First-principles data

Crystal	Symmetry	System	Theory	Result	lab value
BiFeO3	P4mm	on the lattice of BiRuO3	LAK	density of states within about 0.2 eV of the Fermi level 0.157 states/eV per atom; spin polarisation near the Fermi level -4.99 %; largest spin moment on one atom 4.142 μB	BiFeO3 (R3c): ordered moment = 3.9 μB (for Fe, give or take 0.2, including the spin that spreads onto neighbouring oxygen, at 5 K, by inelastic neutron scattering, on a single crystal)
ScTeCl	-	freestanding sheet	hybrid DFT (HSE06)	electron affinity 4.55 eV	-
D022 TiAl₃	I4/mmm	-	DFT-PBEsol	density 3.434 g/cm³; mean distance to the nearest neighbour 2.700 Å; lattice constant a 3.818 Å; lattice constant c 8.547 Å; mean distance from the Ti site to its 12 nearest neighbours 2.810 Å	density = 3.4 g/cm³, a = 3.83, c = 8.57 Å (D022)
tetragonal TiZrO₄	P4̄m2	-	DFT-PBE	volume 10.8 Å³/atom	-
GeSi2O6	C2	-	DFT-PBEsol	electron effective mass 0.52 m_e	-
orthorhombic perovskite RbNbO₃	-	-	DFT-PBE	volume 14.5 Å³/atom	volume = 13.63 Å³/atom (300 K, diffraction)
orthorhombic SrHfRu₂Ge₂	Pmn2₁	-1% uniaxial strain along [010]	DFT-PBE	longest distance from Ru to its first shell of neighbours 3.189 Å; mean transverse strain 0.175 %	-
monoclinic V₃CrP₃	C2/m	-	DFT-PBE	lattice constant a 13.29 Å; lattice constant b 3.145 Å; lattice constant c 8.724 Å; β of the conventional cell 98.70 °	-
tetragonal BaSrPb₂O₆	P4/mmm	-	DFT-PBEsol	volume 15.4 Å³/atom	-
hexagonal Mn₄Sb₃As	P6̄m2	-	DFT-PBE	density of states at the Fermi level 0.632 states/eV per atom; spin polarisation near the Fermi level -5.14 %; largest spin moment on one atom 3.143 μB	-
PtNi3Ge2Si2	Pm	-	DFT-PBE	volume 13.8 Å³/atom	-
rhombohedral Li₈IrO₆	R3̄	at 2.5 GPa	SevenNet-l3i5 (machine-learned potential)	volume 8.5 Å³/atom	-